DFT results

formula, symmetry, case, measured, method, result
LaNi4Pt, No. 65, -, -, r2SCAN, magnetic moment per atom 0.29 μB per atom
AuMgSb, No. 216, -, -, r2SCAN, shear modulus of elasticity 28 GPa; modulus of elasticity in tension 76 GPa
Rh2BiTe, P-6m2, -, -, r2SCAN, ρ 11.00 g/cm3; energy above the lowest-energy combination of other phases 49 meV atom⁻¹; cohesive energy per atom 4.12 eV atom⁻¹; DOS at the Fermi level 0.60 per eV per atom
Co16In8ScZr7, No. 160, -, -, r2SCAN, computed bandgap 0.00 eV
GaPd2Sn, No. 26, -, -, r2SCAN, ρ 9.42 g/cm3; cohesive energy per atom 4.10 eV atom⁻¹; DOS at the Fermi level 0.317 per eV per atom
tongbaite (chrome carbide), -, -, volume 9.02 Å³/atom (diffraction), PBE, atomic volume 8.8 Å³ per atom
O2PbTl2, No. 164, -, -, r²SCAN+rVV10, atomic volume 20.7 Å³ per atom
AgI2, No. 166, -, -, r²SCAN+rVV10, ρ 5.04 g/cm3; energy above the lowest-energy combination of other phases 80 meV atom⁻¹; cohesive energy per atom 2.12 eV atom⁻¹
Mo2Ta7W9, No. 164, -, -, r2SCAN, K_0 267 GPa
Ba3Mn4Ni2P6, No. 164, -, -, r2SCAN, ρ 4.87 g/cm3; energy above the lowest-energy combination of other phases 156 meV atom⁻¹; cohesive energy per atom 4.08 eV atom⁻¹; DOS at the Fermi level 0.30 per eV per atom
AgAsO6Te, No. 146, -, -, r2SCAN, magnetic moment per atom 0.00 μB per atom
HgZnMoO4, F-43m, -, -, r2SCAN, magnetic moment per atom 0.00 μB per atom
HfNi5, No. 216, -, -, r2SCAN, ρ 10.85 g/cm3; energy above the lowest-energy combination of other phases 19 meV atom⁻¹; cohesive energy per atom 5.25 eV atom⁻¹; DOS at the Fermi level 0.70 per eV per atom
BePrPt2, No. 180, spin-restricted, -, PBE, ρ 12.11 g/cm3; DOS at the Fermi level 0.58 per eV per atom
Fe2GaSc, No. 225, -, -, PBE, formation energy per atom -0.13 eV atom⁻¹
NpRh2Sn, No. 225, -, -, r2SCAN, ρ 12.45 g/cm3; energy above the lowest-energy combination of other phases 49 meV atom⁻¹; cohesive energy per atom 5.26 eV atom⁻¹; DOS at the Fermi level 1.00 per eV per atom